First-principles data

ordered Zr0.5Ti0.5O2 (P-4m2, no. 115) by GGA-PBEsol → calculated smallest direct gap 2.454 eV; vs expt.: Zr0.5Ti0.5O2 (alloy, Pbcn): band gap = 3.65 eV (diffuse reflectance at room temperature)
ordered W0.75Mo0.25O3 (Pmm2, no. 25), +1.5% uniaxial strain along [010] by HSE06 (remark: doubtful: it includes the strain energy of another functional's geometry) → energy relative to the unstrained cell 4.743 meV/atom
Ca-Mg-Co compound Ca2MgCo9 (R3m, no. 160) by GGA-PBE → magnetic moment 1.12 μB per atom
WAsI (Pm, no. 6), -4.5% biaxial strain in the (001) plane by r2SCAN+D3(BJ) → strain normal to the (001) plane 2.156 %
ordered Ba0.5Sr0.5ZrO3 (Amm2, no. 38) by LDA (remark: doubtful: it includes the strain energy of another functional's geometry) → energy relative to the Fm-3m structure -3.87 meV/atom
yttrium scandium gallium nitride (YScGaN3) (P3m1, no. 156) by HSE06 → calculated smallest direct gap 2.955 eV
ordered W0.25Mo0.75S2 (Pmm2, no. 25), -1% biaxial strain in the (010) plane by r2SCAN+D3(BJ) → calculated band gap 1.03 eV
titanium tantalum silicide (TiTaSi2) (Pmm2, no. 25) by r²SCAN (remark: doubtful: it includes the strain energy of another functional's geometry) → formation energy -0.37 eV per atom